1. F3 Ge3 O4 P1 in R3, (112̄0) surface, F termination above Ge, from the bulk band edges: r2SCAN meta-GGA VBM depth below vacuum 7.6 eV
2. Ba2SrWO6 in I4/m, (101) surface, ending in half a plane of Sr over O, from the bulk band edges: HSE06 hybrid DFT VBM depth below vacuum 3.9 eV
3. Ag1 Al2 Cu1 Te4 in I4̄, (1 0 2) surface, Te termination above AgCuAl₂Te₃, from the bulk band edges: HSE06 hybrid DFT VBM depth below vacuum 5.5 eV
4. orthorhombic CsPbBr₃, (0 0 1) surface, Br termination above Cs, from the bulk band edges: r2SCAN+rVV10 VBM depth below vacuum 6.1 eV [expt.: CsPbBr3 (orthorhombic perovskite, Pnma): ionisation energy = 5.61 eV (film, UPS)]
5. wurtzite AlSb, (112̄0) surface, AlSb termination above AlSb, from the bulk band edges: HSE06 hybrid DFT VBM depth below vacuum 5.0 eV [expt.: AlSb (phase not stated): ionisation energy = 5.22 eV (photothreshold)]
6. C18H10CuN4O4 in P-1, (01-1) surface, ending in H (out of CuCONH) over CH, CH (out of C2H), C (out of C2H), N, C, CuCON (out of CuCONH) and C, from the bulk band edges: HSE06 hybrid DFT VBM depth below vacuum 6.5 eV
7. MgZn2BeO4 in I-42m, (110) surface, ending in MgBeO2 over O, from the bulk band edges: HSE06 hybrid DFT VBM depth below vacuum 6.8 eV
8. In2 O5 Zn2 in R3m, (112̄0) surface, In2 O5 Zn2 termination above In2 O5 Zn2, from the bulk band edges: HSE06 hybrid DFT VBM depth below vacuum 6.8 eV